Simulation summary

PW91 gives TiZrSiGe [Pmmm, #47] a density of states within about 0.2 eV of the Fermi energy of 0.521 states/eV per atom and a mean carrier speed at the Fermi energy of 4.034 10⁵ m/s.
When HfN (Fm-3m) is measured, the shear modulus is 202 GPa (cubic), the Young's modulus is 420 GPa (ceramic, 298 K, 5% porosity), the C11 is 679 GPa (295 K, neutron scattering) and the C12 is 119 GPa (rock salt). DFT (PBE) predicts that B1 hafnium mononitride has a density of states within about 0.2 eV of the Fermi energy of 0.301 states/eV per atom, a mean carrier speed at the Fermi energy of 11.04 10⁵ m/s, a Hill-averaged shear modulus GH of 154.6 GPa, an E_Hill of 390.1 GPa, an elastic stiffness coefficient c11 of 599.9 GPa and an elastic stiffness coefficient c12 of 109.4 GPa.
DFT (PBE) predicts that Pt2IrTe6 [C2/m, #12] has a density of states within about 0.2 eV of the Fermi energy of 0.232 states/eV per atom.
vdW-DF-C09 gives TaRu2Al [P4/mmm] (+5.4% shear strain between [100] and [001]) a density of states within about 0.2 eV of the Fermi energy of 0.242 states/eV per atom, a mean carrier speed at the Fermi energy of 4.471 10⁵ m/s, an energy relative to the unstrained structure of 15.56 meV/atom and a shear stress component of 6.314 GPa.
DFT (PBEsol) predicts that Hf7V [P-6m2] (+1% biaxial strain in the (0001) plane) (remark: doubtful: the average over energy may be far from the value at the Fermi level itself, and can even change the other way) has a density of states within about 0.2 eV of the Fermi energy of 1.210 states/eV per atom.
r2SCAN+rVV10 gives HgMg [R-3m, #166] a density of states within about 0.2 eV of the Fermi energy of 0.360 states/eV per atom and a mean carrier speed at the Fermi energy of 11.87 10⁵ m/s.
DFT (PBE) gives bcc magnesium metal a density of states within about 0.2 eV of the Fermi energy of 0.429 states/eV per atom, an elastic stiffness coefficient c11 of 35.01 GPa, an elastic stiffness coefficient c12 of 36.58 GPa and an elastic stiffness coefficient c44 of 30.70 GPa.
LAK gives Cu6PtRh [P-6m2, #187] a density of states within about 0.2 eV of the Fermi energy of 0.496 states/eV per atom.